Simulation summary

According to GLLB-SC, monoclinic ordered Ge1.5Si1.5N4 (C2, monoclinic) (uniaxial [001] strain of +1.2%) has a CBM effective mass of 0.36 m₀.

At the SevenNet-l3i5 (machine-learned potential) level, CdZnGe2O6 (R3) shows a shear modulus (VRH average) of 41.34 GPa, an aggregate Young's modulus Y (VRH) of 110.2 GPa, an elastic stiffness c11 of 267.9 GPa, an elastic stiffness c12 of 121.3 GPa, an elastic stiffness c13 of 45.31 GPa and an elastic stiffness c33 of 129.9 GPa.

At the DFT-PBEsol level, trigonal CsTlTiF6 (P3m1, trigonal) (uniaxial [11-20] strain of -1%) (remark: doubtful) shows a CBM effective mass of 6.88 m₀.

According to DFT-PBE, hexagonal GaAs (P63/mmc, hexagonal) has a density of states N(E) averaged over approximately E_F ± 0.2 eV of 0.445 states/eV per atom, an average v_F of 8.525 10⁵ m/s and a total energy per atom referenced to the zinc-blende (B3) structure of 350.0 meV per atom.

According to DFT-PBE, tetragonal SrPbTi2O6 (P4/mmm, tetragonal) has a volume of 12.3 Å³ per atom.

At the DFT-PBEsol level, trigonal MnSnNAs (P3m1, trigonal) shows a net spin moment of 0.67 μ_B/atom.

In experiments on unstrained HgIn2Se4 (I-4), the volume is 28.00 Å³/atom (diffraction). At the PET-MAD-S 1.6 (machine-learned potential) level, defect chalcopyrite HgIn2Se4 (biaxially strained by +0.75% in the (001) plane) shows a volume of 29.6 Å³ per atom.

According to GW (G0W0@PBE), rhombohedral CdTiPAs (R3m, rhombohedral) has a calculated E_g (direct) of 1.877 eV.